Crystal	Symmetry	System	Method	Computed electronic band gap [eV]	experiment
Mn2NiAu	P4/mmm	-	DFT (PBE)	0.00	-
cubic CaTiO3	-	-	DFT (r2SCAN)	2.34	CaTiO3 (orthorhombic perovskite, Pnma): band gap = 3.5 eV
W2SSe3	P3m1	-	WC	0.76	-
tetragonal W3MoO12	P4mm	pressure: 4 GPa	rSCAN	0.70	-
SrCaZrTiO6	I-4	+2% uniaxial strain along [100]	hybrid DFT (HSE06)	4.47	-
monoclinic K6Si2O7	P21/c	+1.5% (100) biaxial strain	DFT (PBE)	3.40	-
orthorhombic Sn2PbSi	Pmm2	+1.5% (001) biaxial strain	DFT (PBE)	0.00	-
Bi2Te2S	-	2D sheet, +2.4% uniaxial strain along the shortest lattice vector	DFT (PBE)	0.82	-
zinc-blende SiC	-	-	hybrid DFT (HSE06)	2.28	band gap = 2.2 eV (3C, bulk)
orthorhombic Cd2SeTe	Pmn21	+2.25% shear deformation between [001] and [100]	HSE06@PBE	1.02	-
beta-Sn3N4	-	-	DFT (LDA)	0.63	Sn3N4 (γ, spinel, Fd-3m): band gap = 1.55 eV
1T-NiTe2	-	+1.5% (10-10) biaxial strain, out-of-plane dimension fixed	DFT (LDA)	0.00	unstrained NiTe2 (P-3m1): band gap = 0 eV (a metal, no gap)